Computed values

Within revPBE+D3, Cs3Nb2AsSe11 (Cc) is found to have a volume of 30.4 Å³ per atom. In the lab, it shows a volume of 31.08 Å³/atom (diffraction).
zinc blende CuCl (F-43m) was studied in r2SCAN, where its formation energy equals -0.55 eV per atom. In the lab, it shows a formation enthalpy of -136 kJ/mol (cubic).
CsTi3Bi5 (P6/mmm) was studied in optB88-vdW, where its lattice constant a equals 5.812 Å and its lattice constant c equals 9.485 Å.
Within r2SCAN+rVV10, BaTm2ZnO5 (Pnma) is found to have a static dielectric constant of 17.2. Experimentally, it has a static permittivity of 16.1 (at 9.9 GHz).
Within r2SCAN, alpha-TeO2 is found to have a volume of 15.1 Å³ per atom. Measurements on TeO2 (P41212) find a volume of 14.70 Å³/atom (diffraction).
hexagonal PtSn was studied in revPBE+D3, where its volume equals 19.9 Å³ per atom. Measurements on it find a volume of 19.78 Å³/atom (diffraction).
Sr2CuO2Br2 (I4/mmm) was studied in PBE0, where its spin moment of Cu equals 0.68 μB.
Within B3LYP, EuBiW2O9 (Pnma) (on the r2SCAN structure) is found to have a calculated band gap of 2.89 eV.
Within r2SCAN+U, dwornikite (NiSO4·H2O) (remark: in its own antiferromagnetic order) is found to have a magnetic moment of 0.00 μB per atom.
Within PBE, ICl (P2_1/c) (remark: it relaxed far from the starting structure) is found to have a formation energy of -0.19 eV per atom. Measurements on it find a formation enthalpy of -8.44 kcal/mol (α, 298 K).
Within PBEsol, GdIn3 (Pm-3m) (remark: in its own antiferromagnetic order) is found to have a magnetic moment of 0.00 μB per atom.
BaNd2CuO5 (P4/mbm) (on the r2SCAN+D4 structure) was studied in HSE06 (remark: on the structure from r²SCAN+D4, of the electrons alone, at long wavelengths), where its refractive index equals 2.11 and its birefringence equals 0.0234.
Within revPBE, Cr (Im-3m) is found to have a spin moment of Cr of 1.31 μB. Experiment gives Cr (Im-3m) an ordered moment of 0.62 μB (bcc, for Cr, spin-density-wave state).
Within LAK, β-Ga2O3 is found to have a formation energy of -2.15 eV per atom. Measurements on it find a formation enthalpy of -1100 kJ/mol, or -2.2 eV/atom (298 K).
hexagonal Mn3Ge (P63/mmc) was studied in r2SCAN+D4, where its formation energy equals -0.14 eV per atom.
Within PBE+D3, Fe2SiO4 (Pnma) (remark: D3 may have made this false) is found to have a spin moment of Fe of 3.37 μB. Experiment gives Fe2SiO4 (Pnma) an ordered moment of 3.9 μB (olivine, for Fe, Fe II site, neutron diffraction).